Q: What does PBEsol give for the (010) facet of GaAuSe2 (Pna21) (8.5 Å film)?
A: The theoretical band gap is 1.65 eV.

Q: What does r2SCAN give for CsHS (I4/m)?
A: The theoretical band gap is 3.89 eV.

Task: estimate the HSE06 result for Al2BP2As (P3m1).
Answer: theoretical band gap 1.76 eV

Q: What does HSE06 give for the (11-20) facet of Ni2CoIrSc4 (R-3m) (4.4 Å film)?
A: The theoretical band gap is 0.00 eV.

Q: What does HSE06 give for TiHfMg2P3N (C2/m)?
A: The theoretical band gap is 0.00 eV.

Task: estimate the HSE06 result for SrC2 (C2/m).
Answer: theoretical band gap 3.73 eV

Q: What does HSE03 give for the (010) facet of GaCd2AgSe4 (Cm) (8.4 Å film)?
A: The theoretical band gap is 1.87 eV.
Experiment gives bulk GaCd2AgSe4 (phase not stated) a band gap of 1.74 eV (77 K, approximate value).

Task: estimate the HISS+SOC result for the (11-20) facet of SnAu2Sb (R3m) (4.1 Å film).
Answer: theoretical band gap 0.00 eV

Task: estimate the HSE06 result for the (11-20) facet of ScS (P63/mmc) (9.0 Å film).
Answer: theoretical band gap 0.00 eV
When bulk ScS (Fm-3m) is measured, the band gap is 0 eV (metallic, no gap).

Q: What does PBEsol+U give for the (010) facet of Cu2SiSe3 (Cc) (11.6 Å film)?
A: The theoretical band gap is 0.55 eV.

Task: estimate the HSEsol+SOC result for the (110) facet of InNiPdY (F-43m) (7.0 Å film).
Answer: theoretical band gap 0.00 eV

Q: What does HLE16 give for the (010) surface of Cd3ZnS3Se (Cm) (8.1 Å film)?
A: The theoretical band gap is 3.04 eV.